Calculated properties

At the r²SCAN level, Ti₂Nb₂CN₃ (R3̄m) shows an energy of formation of -1.41 eV/atom.

At the r²SCAN level, Al₄CO₄ (Cm) shows a volume of 12.4 Å³/atom. In experiments on Al4CO4 (Cmc21), the volume is 12.46 Å³/atom (diffraction).

According to r²SCAN+rVV10, UZrO₅ (Cmcm) has an energy of formation of -3.36 eV/atom.

At the r²SCAN+D4 level, α-HIO₃ shows an energy of formation of -0.49 eV/atom. As measured, HIO3 (P212121) has a formation enthalpy of -230.1 kJ/mol (single crystal, 298 K).

According to r²SCAN, Heusler Pd₂TiAl has a volume of 15.0 Å³/atom.

According to BEEF-vdW, Li₂CaSiO₄ (I4̄2m) has a net moment of 0.00 μB/atom.

According to the Bethe-Salpeter equation (on r²SCAN's bands), TlSbO₃ (R3̄) has a total oscillator strength of the first bright exciton of 0.54 per nm³, a height of the lowest singlet exciton above the lowest triplet of 92.8 meV, a best-polarised oscillator strength of the first bright exciton of 1.6 per nm³, a binding energy of the lowest singlet exciton by the Bethe-Salpeter equation of 0.396 eV and a height of the first bright exciton above the lowest singlet of 0.000 meV.

According to PBE, Li₂CaC₆P (P3m1) has an energy of formation of -0.29 eV/atom.

At the r²SCAN level, PrZrO2N (P21/c) (remark: 4f moments left out) shows a net moment of 0.00 μB/atom.

At the r²SCAN level, Ca₂Pd₃Be (R3̄m) shows a volume of 17.5 Å³/atom.

At the r²SCAN level, NH4GaBr4 (Pnma) shows a net moment of 0.00 μB/atom.

At the r²SCAN level, NaLiWO₄ (Cc) shows a net moment of 0.00 μB/atom.